DFT results

Task: estimate the r²SCAN result for BiZrLa (P4/nmm, #129).
Answer: D(E) averaged from about 0.4 eV below to about 0.4 eV above EF 0.889 states/eV per atom

Task: estimate the GGA-PBEsol result for In2Ga2AlAs5 (I-4m2) (-1.6% biaxial strain in the (001) plane).
Answer: frequency of the lowest Γ-point optical mode (negative values denote imaginary frequencies) 44.47 cm-1

Q: What does r²SCAN give for SrIrZn2 (R3m)?
A: The resistivity ρ at 300 K is 33.0 μΩ cm.

Q: What does r²SCAN give for AlGaNbTi (Pmmm, #47) ((100) plane strained biaxially by +2%)?
A: The mean atomic volume is 16.2 A^3/atom.

Q: What does r²SCAN give for AlB2 (P6/mmm) (+1.2% uniaxial strain along [11-20])?
A: The D(E) averaged from about 0.2 eV below to about 0.2 eV above EF is 0.116 states/eV per atom, the ΔE vs. the undeformed cell is 2.285 meV/atom and the uniaxial tensile stress (negative in compression) is 7.075 GPa.

Task: estimate the r²SCAN result for K₂Rb₂CsH₅ (C2/m, #12) (remark: doubtful).
Answer: CBM effective mass 0.55 mₑ

Task: estimate the r²SCAN result for Cu₂SrO₂ (I4₁/amd, #141) (under uniaxial strain of +2% in the [001] direction).
Answer: calculated minimum direct band gap 2.073 eV
When Cu2SrO2 (I41/amd) is measured, the optical gap is 3.34 eV (at an unstated temperature, by spectroscopic ellipsometry, on a polycrystal).

Q: What does MACE-MPA-0 (machine-learned potential) give for YAg2GaS4 (I-4)?
A: The frequency of the lowest Γ-point optical mode (negative values denote imaginary frequencies) is 31.29 cm-1.

Task: estimate the PET-OMat-S (machine-learned potential) result for Mn₂EuSb₂ (P3̄m1, #164) (remark: not the ground state).
Answer: frequency of the lowest Γ-point optical mode (negative values denote imaginary frequencies) 54.79 cm-1

Task: estimate the LDA result for InNaRb₂Br₄ (P2/m, #10) (remark: doubtful: it includes the strain energy of another functional's geometry).
Answer: ΔHf -1.60 eV/atom

Task: estimate the HISS+SOC result for scheelite NbLaO₄ (+3% [001] uniaxial strain, lateral dimensions fixed).
Answer: calculated band gap 6.57 eV
Measurements on NbLaO4 (C2/c) find an optical gap of 4.35 eV (from a fit that allows for excitons, at an unstated temperature, by diffuse reflectance, on a powder).

Task: estimate the GGA-PBEsol result for Tl₂Y₂SSe₃ (P3m1, #156) (remark: without LO-TO splitting).
Answer: top zone-centre optical mode 260 cm-1

Q: What does vdW-DF2 give for Sn2TiTe6 (C2/m)?
A: The ΔHf is -0.24 eV/atom.

Task: estimate the GGA-PBEsol result for La₂B (R3̄m, #166) (remark: without LO-TO splitting).
Answer: top zone-centre optical mode 397 cm-1

Q: What does PET-OMat-S (machine-learned potential) give for Ir2In3 (P-3m1)?
A: The ΔHf is -0.13 eV/atom.

Task: estimate the MACE-MPA-0 (machine-learned potential) result for HfZr2Ru3 (P4/mmm) (-4.5% uniaxial strain along [001], other dimensions held) (remark: without LO-TO splitting).
Answer: top zone-centre optical mode 269 cm-1